Calculated properties

Within DFT (PBE), a (100)-oriented surface of Ag3In (space group #12) (film thickness 15.1 Å) is found to have a DOS near EF (about ±0.2 eV) of 0.300 states/eV per atom.

Within PBE+D3(BJ), hafnium ditelluride (space group #186) is found to have a DOS near EF (about ±0.2 eV) of 0.305 states/eV per atom.

Within DFT (LDA), a (100)-oriented surface of IrNiGaBi (space group #31) (film thickness 3.9 Å) is found to have a DOS near EF (about ±0.2 eV) of 0.569 states/eV per atom.

Within DFT (PBEsol), Cu2Sb-type manganese aluminum germanide is found to have a DOS near EF (about ±0.2 eV) of 0.538 states/eV per atom, a near-EF spin polarization of -52.13 % and a largest local spin magnetic moment μ_spin of 1.726 Bohr magnetons. Measurements on it find an ordered moment of 1.4 μB (powder, for Mn, neutron diffraction).

Within DFT (PBEsol), the (10-10) surface of CoCuSn2 (space group P-3m1) (13.8 Å film) is found to have a DOS near EF (about ±0.2 eV) of 0.693 states/eV per atom.

Within DFT (PBEsol), Mo3Ag2 (space group #12) is found to have a DOS near EF (about ±0.2 eV) of 0.615 states/eV per atom.

Within r2SCAN+D3(BJ), a (110)-oriented surface of anatase-type iridium oxide (film thickness 8.2 Å) is found to have a DOS near EF (about ±0.2 eV) of 0.572 states/eV per atom.

Within DFT (r2SCAN), a (010)-oriented surface of GeSi2C2Sn (space group #8) (film thickness 5.1 Å) is found to have a DOS near EF (about ±0.2 eV) of 0.341 states/eV per atom.

Within r2SCAN+D3(BJ), a (101)-oriented surface of Na2Au (space group #140) (film thickness 11.2 Å) (remark: doubtful) is found to have a DOS near EF (about ±0.2 eV) of 0.320 states/eV per atom.

Within DFT (PBE), a (010)-oriented surface of PtNiGeSi (space group #11) (film thickness 3.6 Å) is found to have a DOS near EF (about ±0.2 eV) of 0.366 states/eV per atom.

An ultrathin sheet of tetragonal iron telluride (2 monolayers) was studied in DFT (LDA), where its DOS near EF (about ±0.2 eV) equals 0.799 states/eV per atom, its near-EF spin polarization equals -8.69 % and its largest local spin magnetic moment μ_spin equals 1.881 Bohr magnetons.

The (101) surface of CuO (space group P42/mmc) (10.1 Å film) was studied in PBE+D3(BJ), where its DOS near EF (about ±0.2 eV) equals 0.582 states/eV per atom.

Within DFT (PBEsol), Ti2CN (space group C2/m) is found to have a DOS near EF (about ±0.2 eV) of 0.319 states/eV per atom.

Within AM05, a (100)-oriented surface of MnP-type nickel monosilicide (film thickness 10.3 Å) is found to have a DOS near EF (about ±0.2 eV) of 0.412 states/eV per atom.

Within DFT (r2SCAN), a thin (111)-oriented layer of PtNi3 (~8 Å thick, outermost Pt replaced by Mn) is found to have a DOS near EF (about ±0.2 eV) of 0.863 states/eV per atom, a near-EF spin polarization of -66.87 % and a largest local spin magnetic moment μ_spin of 3.937 Bohr magnetons.

Within PBEsol+D3(BJ), Zn2C (space group #136) is found to have a DOS near EF (about ±0.2 eV) of 0.097 states/eV per atom.